DFT results

formula & symmetry & case & functional & remark & result & experimental value \\
\hline
tantalum digermanide (TaGe₂) & - & (0001)-oriented film, approximately 11 Å thick, with As on the outermost Ge sites & DFT-PBEsol & - & mean distance to the nearest neighbour 2.638 Å; height between the outermost atoms 9.333 Å; distance from a replaced site to the nearest atom of the rest of the film 2.749 Å & - \\
InGaS₃ & R32 & (101̄0) slab, 5.6 Å slab & PBE+D4 & - & electron affinity 4.3 eV & - \\
Ti₃Ta₃Ru₄Cu₂ & P3̄m1 & - & PET-OMAD-S (machine-learned potential) & - & volume 15 Å³/atom & - \\
GeBi₂Sb₂Te₇ & P3m1 & substitutional Sn on the Bi site (site 2 of 2), 1 in every 6 substituted & rev-vdW-DF2 & - & lattice constant a 4.328 Å; lattice constant c 23.74 Å; mean distance from the doped site to its 6 nearest neighbours 3.150 Å; change in volume per atom -0.717 % & - \\
B20 nickel monosilicide & - & - & WC & - & density of states within about 0.2 eV of the Fermi level 0.346 states/eV per atom & - \\
ordered PtGe₀.₅Si₀.₅ & Pm & - & DFT-PBEsol & - & computed band gap 0.0 eV & - \\
CsRbPtCl₆ & F4̄3m & - & DFT-r2SCAN & - & energy of formation -1.5 eV/atom & - \\
ruthenium ditelluride (RuTe₂) & - & (010)-oriented film, approximately 13 Å thick, with Se on the outermost Te sites & DFT-HSE06 & - & ionization energy 5.3 eV & - \\
Sc₂AlN₃ & Immm & (001) slab, 13.9 Å slab & DFT (LDA) & - & electron affinity 3.1 eV & - \\
α-GeSe & Pnma & sheet, 2 layers & DFT-HSE06 & - & computed band gap 1.4 eV & GeSe (Pnma): band gap = 1.26 eV (nanostructure, 4 layers, diffuse reflectance) \\
MnP-type IrSi & Pnma & (001) surface, 12.5 Å film & DFT-r2SCAN & - & density of states within about 0.2 eV of the Fermi level 0.425 states/eV per atom & - \\
rock-salt SnP & Fm-3m & - & DFT-PBE & doubtful & density of states within about 0.4 eV of the Fermi level 0.330 states/eV per atom & - \\